[HSE12s] Pd2AuTe6 (P-31m), neutral H interstitial, 27-atom cell (remark: doubtful: the cells may differ in a second way, such as a distortion that only some of them made, so their differences needn't come from the stated change): density of states within about 0.4 eV of the Fermi level = 0.420 states/eV per atom
[r2SCAN+SOC] Sr2Pt4PdGa3 (P-4m2), neutral Pt vacancy (site 1 of 3), 30-atom cell: density of states within about 0.4 eV of the Fermi level = 0.428 states/eV per atom
[DFT-PBEsol] tetragonal zirconia: volume = 11.1 Å³/atom; vs lab value: volume 11.13 Å³/atom (diffraction)
[SevenNet-0 (machine-learned potential)] Hf₂Ta₆Si₃Ge (C2): shear modulus (Hill average) = 50.83 GPa, Young's modulus (Hill average) = 140.1 GPa, highest zone-centre vibration of the computed cell = 341.1 cm⁻¹, energy of mixing from HfTa3Si2 and HfTa3Ge2 in the Fmm2 structure = 3.290 meV/atom, Poisson's ratio (Hill average) = 0.378, longitudinal speed of sound in a polycrystal = 4.468 km/s
[DFT-r2SCAN] Pt₃CuAl₈ (C2/m): density of states within about 0.4 eV of the Fermi level = 0.353 states/eV per atom
[vdW-DF-cx] BaSr3O8 (Pmm2): mean electron effective mass = 1.43 m_e
[r2SCAN+D3(BJ)-ATM] Ga₂Ge₂O₇ (P2₁/c): formation energy = -1.91 eV/atom
[optB86b-vdW] NbZnGa (P4/nmm) (remark: doubtful: it includes the strain energy of another functional's geometry): formation energy = -0.21 eV/atom
[r2SCAN+rVV10] Ag₂CdSiS₃Se(010) surface (Cm), slab thickness = 7.8 Å: ionization energy = 6.24 eV
[DFT-PBEsol] BaSrCuAsO (Pm): volume = 22.2 Å³/atom
[DFT-r2SCAN] Lu₂Au₂Sn(101) surface (P4₂/mnm), slab thickness = 10.5 Å: work function = 3.83 eV
[PET-MAD-S 1.6 (machine-learned potential)] BaLaTi₂N₅ (P4/mmm): volume = 14.2 Å³/atom
[DFT (LDA)] Tl₂PtCl₄Br₂ (I4/mmm), bismuth substituting for platinum (Bi_Pt), on 1 of 4 sublattice sites: calculated widest gap near the Fermi level = 1.094 eV, calculated gap between filled and empty levels = 0.000 eV
[DFT-PBEsol] θ-Al2O3 (C2/m): volume = 9.4 Å³/atom; vs lab value: volume 9.37 Å³/atom (diffraction)
[DFT-r2SCAN] Zr₈ZnO₉ (P1), dopants close together: density of states within about 0.4 eV of the Fermi level = 0.250 states/eV per atom, interaction energy of the pair (negative for attraction) = -0.596 eV
[r2SCAN+D3(BJ)+SOC] YPt₅As (P4/mmm), neutral platinum on the arsenic site (Pt_As), 28-atom simulation cell: density of states within about 0.4 eV of the Fermi level = 0.401 states/eV per atom
[DFT-PBEsol] Sc₄PtZn₂Ga (R3̄m), lutetium substituting for scandium (Lu_Sc) (8-fold site), on 1 of 16 sublattice sites: density of states within about 0.4 eV of the Fermi level = 0.593 states/eV per atom
[WC] SrY3Zn4 (P4/mmm), Zr substituting for Sr, 1 in 4: density of states within about 0.4 eV of the Fermi level = 0.829 states/eV per atom
[DFT-HSE06] Hf₃ZrW₄Ag₄ (I4mm) (remark: doubtful: it includes the strain energy of another functional's geometry): formation energy = 0.00 eV/atom
[DFT-PBEsol] ordered Ga₀.₅Al₀.₅Bi (I4̄2d) (remark: without LO-TO splitting): highest zone-center phonon frequency = 282 cm-1
[HISS] BaMgBiH(112̄0) surface (P3m1), slab thickness = 4.8 Å: ionization energy = 4.07 eV
[DFT-r2SCAN] CrMn₂Si (Fm3̄m), cobalt substituting for manganese (Co_Mn), on 1 of 16 sublattice sites: lattice constant a = 5.546 Å, mean distance from the doped site to its 8 nearest neighbours = 2.423 Å, change in volume per atom = -0.165 %
[r2SCAN+rVV10] ScAuSi(112̄0) surface (P6̄m2), slab thickness = 6.3 Å: work function = 4.47 eV
[DFT-HSE06] SrWO4 (P2/c), (010) surface, 5.8 Å film: electron affinity = 1.81 eV
[DFT-HSE06] Si4CGe3 (P3m1): density of states within about 0.4 eV of the Fermi level = 0.078 states/eV per atom
[HSE03] Pd₈CuIn₂, film, in (100) orientation,, ~13 Å thick, indexed on the ordered crystal's axes: calculated band gap = 0.00 eV
[mBEEF] Ag3Al (C2/c): density of states within about 0.2 eV of the Fermi level = 0.258 states/eV per atom
[DFT-HSE06] Sc₂InAl₂N₅ (Imm2): calculated band gap = 2.58 eV
[DFT-PBEsol] Al₅N₄P (I4̄m2), neutral nitrogen self-interstitial (Nᵢ), 50-atom simulation cell: density of states within about 0.4 eV of the Fermi level = 0.068 states/eV per atom
[DFT (LDA)] LaAg₉Zn₃ (P1̄), cadmium substituting for silver (Cd_Ag) (10-fold site), on 1 of 18 sublattice sites (remark: doubtful: it includes the strain energy of another functional's geometry): substitution energy = 0.00 eV
[DFT-r2SCAN] Fe₂ZnAl (P4/mmm): bulk modulus = 118 GPa
[HSEsol] Ni₅SbGe₂S₈ (I4̄m2), two widely spaced dopants (remark: doubtful: it includes the strain energy of another functional's geometry): interaction energy of the pair (negative for attraction) = -0.202 eV